Formula	Symmetry	observed	Method	Remark	Result
YSeO₄F	C2/m, No. 12	-	r2SCAN	-	elastic tensor component C44 14.5 GPa; elastic tensor component C55 41.8 GPa; elastic tensor component C66 13.7 GPa; elastic tensor component C15 10.6 GPa; elastic tensor component C25 -4.3 GPa; elastic tensor component C35 10.7 GPa
Ru4Rh3Pt2	C2/m	-	r2SCAN	metallic, and in good metals electrons carry most of the heat	Pugh ratio (K/G) 1.69; longitudinal speed of sound 6.09 km s⁻¹; S-wave velocity VS 3.50 km s⁻¹; average acoustic velocity 3.89 km s⁻¹; Debye characteristic temperature 481 K; amorphous limit of the lattice thermal conductivity 1.3 W m-1 K-1
Y2Ir2Cu	Immm	-	r2SCAN	-	number of 4d electrons per yttrium atom in filled states 2.0; occupied Y 4d band centre relative to EF -2.81 eV; number of 5d electrons per iridium atom in filled states 8.2; occupied Ir 5d band centre relative to EF -2.67 eV; number of 3d electrons per copper atom in filled states 9.7; occupied Cu 3d band centre relative to EF -2.85 eV
ZnCaAs₂	P4/nmm, No. 129	-	r2SCAN	-	mean Bader basin volume V_Bader of Ca 14.0 Å^3; mean Bader basin volume V_Bader of Zn 13.8 Å^3; mean Bader basin volume V_Bader of As 27.9 Å^3
Cr₂YCaO₈	F222, No. 22	-	HSE06	-	max. abs. magnetic moment per Cr atom (within atomic spheres) 0.77 Bohr magnetons
GaAgMgY	F-43m, No. 216	-	r2SCAN	-	real part of the relative permittivity at 633 nm 0.12; Im(ε) at 633 nm 17
Al₄GaNi	I4₁/amd, No. 141	-	r2SCAN	-	formation enthalpy -0.29 eV atom⁻¹
monoclinic SiAs	C2/m	density = 3.76 g/cm³	r2SCAN+rVV10	-	modulus of rigidity (G) 23.1 GPa; tensile modulus 56.3 GPa; Poisson's ratio 0.22; density 3.74 g/cm3; B 22.3 GPa; universal elastic anisotropy index 5.2
SrEuTl2	P4/mmm	-	r2SCAN	-	ħω_p 4.28 eV; vF,rms 6.48 ×10⁵ m/s; product of resistivity and mean free path 18.7 ×10⁻¹⁶ Ω m²; plasma frequency along the direction where it is lowest 3.87 eV; maximum Drude plasma frequency 4.47 eV; best-axis ρλ 17.0 ×10⁻¹⁶ Ω m²
CrNdTeO₆	P-31c, No. 163	-	r2SCAN+U	-	total magnetic moment without the 4f contribution 0.00 μB per formula unit
beryl (Be₃Al₂Si₆O₁₈)	-	-	r2SCAN	-	hole effective mass mh* in the (001) plane 7.2 m₀; hole mass parallel to the c-axis 1.1 m₀
Zn₂Sr₂Ge	C2/m, No. 12	-	r2SCAN	-	product of resistivity and electron mean free path along the least favourable axis 62.6 ×10⁻¹⁶ Ω m²
Zn₈Mg₃La₃	Immm, No. 71	-	r2SCAN	-	ε2 at 0.5 eV excluding the intraband (Drude) term 86; ε2 at 0.75 eV excluding the intraband (Drude) term 55; ε2 at 1 eV excluding the intraband (Drude) term 44; ε2 at 1.25 eV excluding the intraband (Drude) term 40; ε2 at 1.5 eV excluding the intraband (Drude) term 30; ε2 at 2 eV excluding the intraband (Drude) term 20
VFe2AlB4	Pmmm	-	r2SCAN	-	V 3d partial density of states at the Fermi level per eV per V atom 0.61; Fe 3d partial density of states at the Fermi level per eV per Fe atom 0.40; Al 3p partial density of states at the Fermi level per eV per Al atom 0.060; B 2p partial density of states at the Fermi level per eV per B atom 0.046
Rh₄BaB	P6/mmm, No. 191	-	r2SCAN	-	product of resistivity and electron mean free path along the least favourable axis 16.0 ×10⁻¹⁶ Ω m²; spin polarization of the current 24 %
IrRuSr₂O₆	R-3, No. 148	-	r2SCAN shifted to the HSE06 gap	-	n(0) 4.59; high-frequency dielectric constant 21.0; 589 nm refractive index 2.80; long-wavelength birefringence 0.182; Δn(589 nm) 0.041; absorption threshold for vertical transitions at α = 1 μm⁻¹ 0.85 eV
GeSb₄S₇	P-3m1, No. 164	-	HSE06	-	theoretical band gap 0.79 eV
lithium hexatitanate (Li₂Ti₆O₁₃)	C2/m, No. 12	volume = 12.32 Å³/atom (diffraction)	r2SCAN	-	atomic volume 12.4 Å³/atom
Ba12GaSi3S20	Pm	-	HSE06	-	max. abs. magnetic moment per S atom (within atomic spheres) 0.55 Bohr magnetons
AuNa₂AsI₆	R3, No. 146	-	r2SCAN+rVV10	-	number of 5d electrons per gold atom in filled states 9.8; occupied Au 5d band centre relative to the VBM -2.36 eV; number of 4s electrons per arsenic atom in filled states 2.0; occupied As 4s band centre relative to the VBM -10.32 eV; number of 4p electrons per arsenic atom in filled states 2.7; number of 5p electrons per iodine atom in filled states 5.3
ScZr2Cu2	P4/mbm	-	r2SCAN	-	free-carrier plasma energy without interband screening 2.41 eV; smallest eigenvalue of the unscreened plasma frequency tensor 2.19 eV; energy of the lowest plasmon mode 7.31 eV; localized surface plasmon resonance quality factor −ε1/ε2 at 633 nm 0.39; opaque-surface solar absorptance α_sol 40 %; VLT (10 nm film) 38 %
VSbS₂	C2/c, No. 15	-	r2SCAN	-	V–S nearest-neighbor distance 2.38 Å; Sb–S nearest-neighbor distance 2.72 Å
C₉H₄MnN₂O₄	P2₁/c, No. 14	-	r2SCAN+rVV10	-	number of 3d electrons per manganese atom in filled states 5.2; occupied Mn 3d band centre relative to the VBM -1.96 eV; number of 2p electrons per carbon atom in filled states 2.3; occupied C 2p band centre relative to the VBM -5.89 eV; number of 2p electrons per oxygen atom in filled states 4.7; occupied O 2p band centre relative to the VBM -4.67 eV
MoCrYO₆	P-31c, No. 163	-	r2SCAN+U shifted to the HSE06 gap	-	refractive index for 589 nm light polarised normal to the c axis 2.43; refractive index for 589 nm light polarised parallel to the c-axis 2.30
Al₂Pd₃Eu	P6/mmm, No. 191	-	r2SCAN	-	real part of the relative permittivity at 633 nm -13; Im(ε) at 633 nm 14
Pu₂Br₄F	R-3m, No. 166	-	r2SCAN+U	-	modulus of the Pu atomic spin moment with SO coupling 4.54 Bohr magnetons; net spin moment with SOC 10.73 μB per formula unit
InSrI₃	Cmcm, No. 63	-	r2SCAN+rVV10	-	zz component of the Sr electric-field-gradient tensor in its principal axis system 1.14 ×10²¹ V/m²; asymmetry parameter η of the Sr EFG tensor 0.05; magnitude of CQ(Sr) 8.38 MHz; highest NQR transition frequency for Sr 1.40 MHz; zz component of the In electric-field-gradient tensor in its principal axis system 3.12 ×10²¹ V/m²; asymmetry parameter η of the In EFG tensor 0.28
YRh2Al10	Cmcm	-	r2SCAN	-	L* value 83; a* value 0.00; b* (CIELAB color) 2; C* (CIELAB color) 2
Co₃ZrSi₂	P6/mmm, No. 191	-	r2SCAN	-	spectral reflectance R(λ) at 450 nm 49 %; spectral reflectance R(λ) at 550 nm 51 %; spectral reflectance R(λ) at 633 nm 51 %; spectral reflectance R(λ) at 650 nm 50 %
RuFe₄Mo	F-43m, No. 216	-	r2SCAN	-	mean Bader basin volume V_Bader of Mo 14.8 Å^3; mean Bader basin volume V_Bader of Fe 11.0 Å^3; mean Bader basin volume V_Bader of Ru 16.8 Å^3
NbFeTe₂	Pmna, No. 53	-	r2SCAN+rVV10	-	mean Bader basin volume V_Bader of Fe 12.5 Å^3; mean Bader basin volume V_Bader of Nb 15.4 Å^3; mean Bader basin volume V_Bader of Te 33.2 Å^3
InSb₂Se	P2₁/m, No. 11	-	r2SCAN+rVV10	-	atomic volume 28.6 Å³/atom